formula & space group & theory & shear modulus μ [GPa] & E [GPa] & measured \\
\hline
As8 Cd1 O28 Zn7 & P1 & PBEsol & 32 & 88 & - \\
Gd25Rh53 & P-3m1 & r2SCAN & 61 & 164 & - \\
KLaCu2Sb2S6 & Pmn21 & r²SCAN+rVV10 & 20 & 51 & - \\
Ag4CdHf2OF12 & C2/m & r²SCAN+rVV10 & 16 & 43 & - \\
CaMg2Be2Mo2N6 & P-3m1 & r2SCAN & 180 & 429 & - \\
cubic ZrN & - & r2SCAN & 158 & 396 & shear modulus = 159 GPa (NaCl type), Young's modulus = 510 GPa (fcc) \\
O17 V2 W4 & C2/m & r2SCAN & 28 & 70 & - \\
Ba12 O20 Ti1 & P4/nmm & r2SCAN & 42 & 107 & - \\
Ba7ZnIr8F48 & P1 & r2SCAN & 22 & 55 & - \\
As10 Be3 Hg2 Si5 & I$\bar{4}$ & r²SCAN+rVV10 & 50 & 123 & - \\
La2Ga2Te & R-3m & r²SCAN+rVV10 & 45 & 110 & - \\
layered perovskite Sm$_{2}$Ti$_{2}$O$_{7}$ & - & r2SCAN & 81 & 209 & - \\
F1 Li7 O3 & P$\bar{3}$m1 & r2SCAN & 63 & 150 & - \\
Ni1 P2 S6 Zn1 & P2/m & r²SCAN+rVV10 & 23 & 58 & - \\
Ir1 Pd1 Sn2 & P$\bar{3}$m1 & r²SCAN+rVV10 & 46 & 126 & - \\
Be1 O4 Zn3 & I$\bar{4}$2m & r2SCAN & 61 & 164 & - \\
RHO-type zeolite SiO2 & Im-3m & r2SCAN & 15 & 41 & SiO2 (P3121): shear modulus = 44.3 GPa (295 K, Voigt-Reuss-Hill average of measured elastic constants); SiO2 (amorphous): Young's modulus = 70 GPa (bulk) \\
BaSrTe2 & R-3m & r²SCAN+rVV10 & 21 & 51 & - \\
Gd3O4 & P-3m1 & r2SCAN & 38 & 104 & - \\
Al2 Ca3 O12 Te2 & I4$_{1}$/acd & r2SCAN & 65 & 159 & - \\
AgInSiSe4 & I-4 & r2SCAN & 14 & 36 & - \\
Al14 Ca11 O32 & C2 & r2SCAN & 51 & 130 & - \\
ordered Sn$_{0.1}$Si$_{0.9}$ & P2/c & r2SCAN & 62 & 150 & - \\
Li1 Ni4 O8 & C2/m & r²SCAN+U & 46 & 115 & - \\